DFT results

PBEsol predicts that Co₄Rh₃Ru (Cm) has a net magnetization of 0.69 μB/atom.
PBEsol gives Hf₂InTe₄ (P2/m) a density of states N(E) averaged over approximately E_F ± 0.2 eV of 0.417 states/eV per atom.
rVV10 gives Cu4Si (I4/m) (+1% uniaxial strain along [110]) a density of states N(E) averaged over approximately E_F ± 0.2 eV of 0.257 states/eV per atom.
HSE06 gives Fe3Ir13 (Amm2) a density of states N(E) averaged over approximately E_F ± 0.4 eV of 0.589 states/eV per atom, a spin polarisation near the Fermi level of -1.53 % and a highest spin moment of any atom of 3.634 Bohr magnetons.
PBEsol predicts that ScTi2VO6 (R3) (R3 order with 62% unlike pairs) (remark: doubtful) has a total energy minus that of the R3 configuration in which 100% of pairs are unlike of -2.236 meV atom⁻¹.
r²SCAN+D3(BJ) predicts that N₂O₆Zn (Pa3̄) has a theoretical lowest direct bandgap of 3.889 eV.
HSE06 gives Na3NbSe2Te2 (Fmm2) a mass density of 4.031 g/cm3, an average distance from each atom to its closest neighbor of 2.717 Å, a lattice constant a of 10.18 Å, a cell parameter along the b axis of 11.71 Å, a lattice parameter c of 7.955 Å and an average nearest-neighbor distance at the 6-coordinate Na site of 3.280 Å.
HSE06+D3 gives GaS (P-3m1) (remark: doubtful: the result may have an error that comes from the set-up or the analysis) a K_0 of 17 GPa. Experiment gives GaS (P63/mmc) a bulk modulus of 37 GPa.
r²SCAN0 predicts that KAlS2 (C2) has a theoretical energy band gap of 5.38 eV.
r2SCAN predicts that CaCuO₂ (P4/mmm) has a volume per atom of 11.7 A^3/atom.
HSE06+D3 gives C₃H₈ClNO₄ (P2₁/c) (pressure: 1 GPa) a longest N bond length in the first coordination shell of 1.029 Å and a volumetric change of -5.506 %.
HSE06 predicts that Cr₂U (Fd3̄m) (remark: without LO-TO splitting) has a highest-frequency Γ mode without LO–TO splitting of 382 cm-1.
LDA gives bcc titanium a density of states N(E) averaged over approximately E_F ± 0.2 eV of 2.285 states/eV per atom and an average Fermi velocity of 2.995 10⁵ m/s.
HSE06 predicts that bismuth niobate (Cmc2₁) ((001) biaxial strain, ε = -1.5%) has a theoretical lowest direct bandgap of 4.034 eV, an energy relative to the unstrained structure of 5.205 meV atom⁻¹ and an average in-plane stress (σ_xx + σ_yy)/2 (tensile > 0) of -3.744 GPa. When unstrained BiNbO4 (P-1) is measured, the band gap is 3.36 eV (powder, diffuse reflectance).
HSE12s gives Ga₂Ge₂Te₅ (P3̄m1) a theoretical energy band gap of 0.00 eV.
GW (G0W0 from r²SCAN) gives Sr2CuO2I (R-3m) a theoretical energy band gap of 3.75 eV.
SCAN predicts that KLaO₆Ti₂ (Amm2) has a m_e* of 0.70 m_0.
r2SCAN gives H₂KO₃PTe (Cm) a volume per atom of 16.5 A^3/atom.
PBEsol predicts that CoNiPdSi₆ (P3m1) has a ΔE_f of -0.45 eV/atom.
PBEsol predicts that LuAlTa2N4O2 (Fmm2) has a volume per atom of 12.1 A^3/atom.
BEEF-vdW gives Co₅Mo (Cmmm) ((100) biaxial strain, ε = +1.5%) a density of states N(E) averaged over approximately E_F ± 0.2 eV of 1.173 states/eV per atom, a spin polarisation near the Fermi level of -45.98 % and a highest spin moment of any atom of 1.419 Bohr magnetons.
LAK predicts that CrPd₃ (I4/mmm) (pressure: 2.5 GPa) has a net magnetization of 0.85 μB/atom.
rev-vdW-DF2 gives CFN (Pmmn) (remark: doubtful) a hole conductivity effective mass (directional harmonic mean) of 2.478 m_0.
r²SCAN+rVV10 gives ReS₃Se₃Ti₂ (Cm) (lattice parameters set to Hf₂ReS₃Se₃ values) an average distance from each atom to its closest neighbor of 2.484 Å and an average nearest-neighbor distance at the 6-coordinate Ti site of 2.517 Å.
rVV10 gives C₁₆H₁₂N₈Se₂ (P1̄) (pressure: 3 GPa) (remark: doubtful) a hole conductivity effective mass (directional harmonic mean) of 2.556 m_0.
RS-DDH predicts that O₈S₃Te (C2) has a theoretical energy band gap of 4.89 eV.
PBEsol predicts that Ag₂CoNi (P6̄m2) has a mass density of 10.10 g/cm3, an average distance from each atom to its closest neighbor of 2.676 Å, a lattice constant a of 2.676 Å, a lattice parameter c of 17.68 Å and an average nearest-neighbor distance at the 12-coordinate Ag site of 2.686 Å.
BLYP predicts that ordered Mg₀.₅Cd₀.₅S (P4/mmm) (pressure: 12 GPa) has a volume per atom of 17.9 A^3/atom.
PET-OMat-S (machine-learned potential) predicts that Ni₄Zn₃ (I4/mmm) has a ΔE_f of -0.12 eV/atom.
HSE06 predicts that AlGaIn₂N₄ (Imm2) (+2% (001) biaxial strain, out-of-plane dimension fixed) has a theoretical energy band gap of 1.23 eV.
MEAM (force field) gives dhcp palladium (P6₃/mmc) an isotropic shear modulus μ (Hill approximation) of 51.72 GPa, a polycrystalline Young's modulus (Hill) of 142.6 GPa, an elastic tensor component C11 of 277.0 GPa, an elastic tensor component C12 of 170.7 GPa, an elastic tensor component C13 of 144.0 GPa and an elastic tensor component C33 of 289.5 GPa. As measured, Pd (fcc (A1), Fm-3m) has a shear modulus of 43.44 GPa. As measured, Pd (fcc, Fm-3m) has a Young's modulus of 113 GPa.
SevenNet-l3i5 (machine-learned potential) predicts that Ga₈PdPt₃ (Pm3̄m) has a ΔE_f of -0.55 eV/atom.